We ran DFT (PBEsol) on PtFe in Pm-3m (same cell size and shape as MnFe) and found that its magnetic moment per atom is 1.13 μB per atom. Experiment gives unstrained PtFe (P4/mmm) a saturation moment per atom of 1.7 μB (magnetization).

When HfFe6Al6 in Immm is calculated with DFT (PBE), the magnetic moment per atom is 0.75 μB per atom.

When Cr2SbO5 in I4_1/amd is calculated with PBE+U, the magnetic moment per atom is 0.85 μB per atom.

We ran r2SCAN meta-GGA on B2 FeRh in Pm-3m (-3% biaxial strain in the (001) plane) and found that its magnetic moment per atom is 2.18 μB per atom. In experiments on unstrained FeRh (CsCl-type, Pm-3m), the saturation moment per atom is 1.85 μB (polycrystal, 52.0 at.% Rh; high-temperature ferromagnetic phase, extrapolated to 0 K, magnetization).

We ran DFT (PBE) on Pd3Fe in Pm-3m (same cell size and shape as Ni3Fe) and found that its magnetic moment per atom is 0.94 μB per atom. In experiments on unstrained Pd3Fe (Cu3Au type, Pm-3m), the saturation moment per atom is 1 μB (approximate value).

When IrCo in R-3m (-2.25% (0001) biaxial strain, out-of-plane dimension fixed) is calculated with PW91 (remark: not the ground state), the magnetic moment per atom is 0.65 μB per atom.

When NbMn2Al in Fm-3m (biaxially strained by +1% in the (001) plane) is calculated with r2SCAN meta-GGA, the magnetic moment per atom is 1.07 μB per atom.

We ran optB86b-vdW+U on H2CoO2 in C2/m and found that its magnetic moment per atom is 0.00 μB per atom.